DFT results

Calculations on In2CO [P3m1] with SevenNet-0 (machine-learned potential) yield an elastic stiffness constant C44 of 35.74 GPa, a VRH Poisson's ratio of 0.349, a longitudinal sound velocity v_l (polycrystalline) of 4.990 km s⁻¹, a S-wave velocity of the polycrystalline material of 2.403 km s⁻¹ and an elastic Debye temperature θ_D of 313.2 K.
Experimentally, In0.75Ga0.25P (P63mc) has a band gap of 1.6 eV (nanostructure, 10 K, photoluminescence assigned to band-to-band emission). With PW91, we obtain for In3GaP4 [Pmmm] a theoretical band gap of 0.0 eV.
With RPBE, we obtain for MgCdSnGeO6 [R3] (+2% uniaxial strain along [1-100]) a harmonic average of the effective mass of holes over crystal directions of 2.057 m0.
With PBE, we obtain for CdZn2Se3 [P3m1] a wavenumber of the lowest-lying optical phonon at the Brillouin zone centre (negative if imaginary) of 25.79 cm^-1.
With revTPSS, we obtain for a freestanding sheet of GeSe2 (both in-plane lattice constants changed by +1.6%) an ionization potential (IP) of 5.8 eV.
With PBEsol, we obtain for Sr2GaTaO6 [Fm-3m] an arithmetic mean of the Voigt and Reuss shear moduli of 97.48 GPa, a Young's modulus (Voigt–Reuss–Hill average) of 247.2 GPa, an elastic stiffness constant C11 of 297.8 GPa, an elastic stiffness constant C12 of 117.0 GPa and an elastic stiffness constant C44 of 102.5 GPa.
Calculations on BaMg2P2 [P-3m1] with GW (G0W0 from PBEsol) yield a theoretical band gap of 1.9 eV.
Calculations on SnSi2CGe2 [P3m1] (at 4 GPa) with rev-vdW-DF2 yield a cell length a of 3.161 Å, a lattice parameter c of 12.11 Å, a calculated density of 5.262 g cm⁻³, a mean nearest-neighbour (NN) spacing of 2.220 Å, a shortest Si nearest-neighbour distance of 1.879 Å and a d_max from Si to its first coordination shell of 2.417 Å.